Q: What does GGA-PBEsol give for Ni2GaSi (space group P6_3/mmc)?
A: The ΔE_f is -0.41 eV atom⁻¹.

Task: estimate the r²SCAN result for YPtZnAl2 (space group I4mm).
Answer: ΔE_f -0.85 eV atom⁻¹

Task: estimate the r²SCAN+D3(BJ) result for InTaO4 (space group I4_1/a) (remark: doubtful: it includes the strain energy of another functional's geometry).
Answer: ΔE_f -2.56 eV atom⁻¹

Q: What does HSE give for LuSc2N (space group R-3m)?
A: The ΔE_f is -0.92 eV atom⁻¹.

Task: estimate the SOGGA result for HfPtNiIn (space group F-43m).
Answer: ΔE_f -0.65 eV atom⁻¹

Task: estimate the r²SCAN result for Ti3Zr (space group P-6m2).
Answer: ΔE_f 0.06 eV atom⁻¹

In the lab, PtGe (Pnma) shows a formation enthalpy of -90.79 kJ/mol (direct synthesis calorimetry).
Task: estimate the optB88-vdW result for PtGe (space group P4/nmm).
Answer: ΔE_f -0.29 eV atom⁻¹

Q: What does r²SCAN give for SrMn2F6 (space group P-31m)?
A: The ΔE_f is -3.31 eV atom⁻¹.

Task: estimate the SCAN+rVV10 result for LuHfGe4 (space group Pm) (remark: doubtful: the cell isn't fully relaxed).
Answer: ΔE_f -0.61 eV atom⁻¹

Q: What does GGA-PBEsol give for InGaBAlAs4 (space group Pm)?
A: The ΔE_f is -0.06 eV atom⁻¹.

Task: estimate the LDA result for Ti6Ga2C (space group P4/mmm) (remark: doubtful: it includes the strain energy of another functional's geometry).
Answer: ΔE_f -0.53 eV atom⁻¹

Q: What does MS1 give for MgLa2ZrO6 (space group C2/m)?
A: The ΔE_f is -3.47 eV atom⁻¹.

Q: What does HSE give for K2MgBr2I2 (space group I4/mmm)?
A: The ΔE_f is -1.67 eV atom⁻¹.

Task: estimate the MACE-MPA-0 (machine-learned potential) result for Ta2V3Cr (space group R-3m).
Answer: ΔE_f -0.16 eV atom⁻¹

Q: What does rVV10 give for P3Cl (space group Cmc21) (remark: doubtful)?
A: The ΔE_f is 0.01 eV atom⁻¹.

Q: What does SCAN+rVV10 give for MgInCu (space group P4/nmm) (remark: doubtful: it includes the strain energy of another functional's geometry)?
A: The ΔE_f is -0.09 eV atom⁻¹.